DFT results

orthorhombic Ir5Pt (100) surface (space group Cmmm), 3.8 Å film by GGA-PBEsol => calculated energy band gap 0.00 eV
monoclinic IrSiTe (001) surface (space group P21/c), 11.6 Å film by HLE17 => calculated energy band gap 0.00 eV
hexagonal indium (0001) surface (space group P63/m), 9.8 Å film by HSE => calculated energy band gap 0.00 eV [expt.: bulk In (I4/mmm): band gap 0 eV (a metal, no gap)]
monoclinic Ag2PbBr4 (space group C2/m) by HSE => calculated energy band gap 3.42 eV
tetragonal Si3Ge2Sn (space group I-4m2) by HISS => calculated energy band gap 0.96 eV
tetragonal ZrHg (space group P4/mmm) by HSE => calculated energy band gap 0.00 eV
orthorhombic perovskite yttrium scandate by HISS => calculated energy band gap 7.31 eV [expt.: YScO3 (amorphous): band gap 6.0 eV (film)]
monoclinic Au5In (space group P2/m) by vdW-DF3-opt1 => calculated energy band gap 0.00 eV
orthorhombic europium(II) hydride (space group Pnma) by HSE => calculated energy band gap 1.48 eV [expt.: band gap 1.85 eV (optical absorption)]
Ca2MgPt2, (100) film, about 9 Å thick by GGA-PBEsol => calculated energy band gap 0.00 eV
Fr3Bi, (110) film, about 10 Å thick, with Na for the outermost Fr by HSE => calculated energy band gap 0.00 eV
tetragonal NiAu3 (space group P4/mmm) by HSE03 => calculated energy band gap 0.00 eV